First-principles data

crystal & symmetry & system & functional & remark & work function Φ [eV] & expt. \\
\hline
hcp Y & P63/mmc & (10-10) surface, 15.6 Å film & PBE & - & 3.3 & Y (hcp, P63/mmc): work function 3.1 eV (polycrystal) \\
fcc Pd & - & (111) face, 8.9 Å film & PBEsol & - & 5.4 & work function 5.44 eV ((111) face) \\
ordered Zr$_{0.5}$Ti$_{0.5}$Si & Pmn2$_{1}$ & (100) face, 7.4 Å film & PBEsol & - & 3.8 & - \\
Sc3Al & - & (111) film, about 10 Å thick, with Zr for the outermost Sc & LDA & - & 4.2 & - \\
L10-ordered MnGa & - & (101) face, 13.1 Å film & PBEsol & - & 4.5 & - \\
potassium copper arsenide (K$_{2}$CuAs) & Cmcm & (010) face, 11.4 Å film & PBE & - & 2.7 & - \\
LiYAlSi2 & Imm2 & (100) surface, 6.0 Å film & PBE & - & 3.8 & - \\
niobium tungsten silicide (NbW$_{2}$Si$_{6}$) & C2/m & (001) face, 9.0 Å film & PBEsol & - & 4.3 & - \\
Ni & Fm-3m & (110) surface, 6.2 Å film & PBEsol & - & 4.2 & work function 4.55 eV ((110) face) \\
cobalt copper silicide (CoCuSi$_{2}$) & Pmc2$_{1}$ & (010) face, 16.9 Å film & r2SCAN & - & 4.0 & - \\
niobium molybdenum sulfide (NbMoS$_{4}$) & Cm & isolated sheet, 1 layer & LDA & - & 6.3 & - \\
zirconium nitride (Zr$_{2}$N) & P4$_{2}$/mnm & (001) face, 6.6 Å film & PBEsol & - & 3.1 & - \\
trigonal Te & P3121 & (0001) surface, 10.0 Å film & r2SCAN & - & 4.4 & Te (P3121): work function 4.95 eV \\
Cr3Si & Fm-3m & (110) surface, 8.0 Å film & PBE & doubtful & 4.4 & Cr3Si (phase not stated): work function 3.23 eV (1400 K, thermionic emission) \\
WGeSi & I4mm & (100) face, 8.1 Å film & PBE & - & 4.9 & - \\
intermetallic CdPb & P$\bar{6}$m2 & (11$\bar{2}$0) face, 5.1 Å film & PBE & - & 3.7 & - \\
Heusler TiCo$_{2}$Sn & Fm$\bar{3}$m & (110) face, 4.3 Å film & LDA & - & 4.3 & - \\
orthorhombic NiGe & Pnma & (010) surface, 5.2 Å film & LDA & - & 4.5 & - \\
ordered Mg$_{0.25}$Cd$_{0.75}$ & - & slab cut parallel to the (111) plane, about 10 Å thick, with Pd for the outermost Cd & PBE & - & 4.2 & - \\
intermetallic CoNi & Pmmn & (001) face, 12.8 Å film & PBEsol & - & 4.4 & - \\
FePSe3 & R-3 & sheet, 3 layers & PBE+D3(BJ) & doubtful & 4.8 & - \\
iron titanium sulfide (FeTi$_{2}$S$_{4}$) & C2/m & (001) face, 10.0 Å film & r2SCAN & doubtful & 5.1 & - \\
L12 Ni$_{3}$Pd & - & (111) face, 8.4 Å film & LDA & - & 5.4 & - \\
Au3Ag & C2/m & (010) surface, 8.6 Å film & PBEsol & - & 4.9 & - \\
intermetallic Ti$_{3}$Pd$_{5}$ & P4/mmm & (110) face, 11.7 Å film & r2SCAN & - & 4.3 & - \\
intermetallic AlCu & P$\bar{6}$m2 & (11$\bar{2}$0) face, 9.7 Å film & vdW-DF-cx & - & 4.0 & - \\
magnesium manganese germanide (MgMnGe) & P4/nmm & (100) face, 5.8 Å film & vdW-DF-C09 & - & 3.9 & - \\
intermetallic Fe$_{3}$Co$_{2}$ & I4/mmm & (001) face, 14.1 Å film & PBEsol & - & 4.0 & - \\
europium sulfide (EuS) & Fm$\bar{3}$m & (110) face, 12.1 Å film & PBEsol & - & 2.6 & EuS (cubic, Fm-3m): work function 3.3 eV \\
tantalum tungsten carbide (Ta$_{4}$WC$_{5}$) & I4/m & (100) face, 14.1 Å film & PBE & - & 3.9 & - \\
CrPAs & C2/m & (100) surface, 10.9 Å film & PBEsol & doubtful & 4.6 & - \\
titanium chromium oxide (TiCrO$_{4}$) & Cmmm & (010) face, 9.7 Å film & WC & - & 5.9 & - \\